Simulation summary

ScZnAlO4 in R3m, +0.75% biaxial strain in the (0001) plane by PET-OMat-S (machine-learned potential) => volume 11 Å³/atom
B1 SiC by PBE => volume 8 Å³/atom [measured: SiC (51-layer polytype, R3m): volume = 10.34 Å³/atom (diffraction)]
4H-SnS2 by r2SCAN+D3(BJ) => volume 23 Å³/atom
intermetallic CoPd2Au2Cu in Pm, No. 6 by EAM (force field) => volume 15 Å³/atom
SiMo4Ge7 in Pm, -0.5% biaxial strain in the (001) plane by PBE => volume 16 Å³/atom
HfTi2W3N6 in P3m1 by PBEsol => volume 10 Å³/atom
t-HfO2, -2% strain applied along the [001] axis by PBEsol => volume 11 Å³/atom [measured: unstrained HfO2 (P21/c): volume = 11.53 Å³/atom (diffraction)]
gallium aluminum oxide (Ga3AlO6) in Cm, No. 8 by SevenNet-0 (machine-learned potential) => volume 11 Å³/atom
SbFeO3 in R3m, No. 160 by PBE => volume 13 Å³/atom
strontium hafnium zirconium oxide (Sr2HfZrO6) in Pmm2, No. 25 by PBEsol => volume 14 Å³/atom
pentlandite Co9S8, -2% strain applied along the [001] axis by LDA => volume 13 Å³/atom [measured: unstrained Co9S8 (Fm-3m): volume = 14.39 Å³/atom (diffraction)]
bismuth tantalum carbide (BiTaC2) in P63mc, No. 186 by PBE+D3(BJ) => volume 18 Å³/atom
Mo2Ru2CN3 in P3m1 by MACE-MPA-0 (machine-learned potential) => volume 10 Å³/atom
Sn4Si4C5Ge3 in P3m1, +1.2% biaxial strain in the (0001) plane by rev-vdW-DF2 => volume 18 Å³/atom
Ruddlesden-Popper Ba2SnO4 in I4/mmm, No. 139 by vdW-DF-C09 => volume 17 Å³/atom [measured: volume = 16.17 Å³/atom (diffraction)]
Sb4SeTe5 in P1, No. 1, +3% equibiaxial strain in (100) by r2SCAN+D3(BJ) => volume 33 Å³/atom
RbTe2Se6 in R-3m, No. 166, under 2 GPa by PET-MAD-S 1.6 (machine-learned potential) => volume 32 Å³/atom
1T-PtSe2 in P-3m1, No. 164 by PBE+D3(BJ) => volume 20 Å³/atom [measured: volume = 20.18 Å³/atom (diffraction)]
potassium sodium chloride (KNa2Cl3) in Immm, No. 71 by LDA => volume 23 Å³/atom
In2AlP2Sb in P3m1 by PBEsol => volume 26 Å³/atom
lead zinc sulfide (PbZnS2) in P3m1, No. 156 by PBE => volume 27 Å³/atom
PbSi3C2Ge2 in P3m1, No. 156 by r2SCAN => volume 18 Å³/atom
Co in Fm-3m by PBE => volume 11 Å³/atom [measured: volume = 11.13 Å³/atom (diffraction)]
lead cadmium telluride (PbCdTe2) in P-4m2, No. 115 by PET-MAD-S 1.6 (machine-learned potential) => volume 41 Å³/atom